DFT results

At the HSE level, the (100) surface of ZrTiO4 (space group Pmn21) (7.8 Å film) shows a calculated band-gap energy of 5.47 eV. Experiment gives bulk ZrTiO4 (alloy, Pbcn) a band gap of 3.65 eV (diffuse reflectance at room temperature). At the HSE06@PBE level, Rb2BrI(1 1 0) (space group P4/mmm) (17.7 Å slab) shows a calculated band-gap energy of 5.01 eV. According to GGA-PBE, the (111) surface of Al (space group Fm-3m) (18.7 Å film) has a calculated band-gap energy of 0.00 eV. Experiment gives bulk Al (Fm-3m) a band gap of 0 eV (a metal, no gap). At the DFT-LDA level, MoWN2(1 0 0) (space group Imm2) (8.6 Å slab) shows a calculated band-gap energy of 0.00 eV. According to HSE06@PBE, NbTaMgO6(1 0 0) (space group P42nm) (9.5 Å slab) has a calculated band-gap energy of 4.83 eV. According to GGA-PBEsol, B20 BeAu(0 0 1) (11.6 Å slab) has a calculated band-gap energy of 0.00 eV. Experimentally, bulk BeAu (P213) has a band gap of 0 eV (a metal, no gap). At the GGA-PBEsol level, HgPdMgLi(1 1 0) (space group F-43m) (6.9 Å slab) shows a calculated band-gap energy of 0.00 eV. At the rev-vdW-DF2 level, the (110) surface of ScInN2 (space group P4/mmm) (9.1 Å film) (remark: doubtful: the gap is so narrow that the bands may be crossed or inverted) shows a calculated band-gap energy of 0.03 eV. At the r²SCAN level, the (110) surface of LiPd2Sn (space group Fm-3m) (9.0 Å film) shows a calculated band-gap energy of 0.00 eV. According to GGA-PBEsol, ZrHfSe4(11-20) (space group R-3m) (9.9 Å slab) has a calculated band-gap energy of 0.00 eV. According to PBE+D4, a nanosheet of diantimony tritelluride (space group R-3m) (3 monolayers) has a calculated band-gap energy of 0.25 eV. In the lab, bulk Sb2Te3 (rhombohedral, R-3m) shows a band gap of 0.3 eV. At the rSCAN level, Te5Se (space group P2) shows a calculated band-gap energy of 0.41 eV.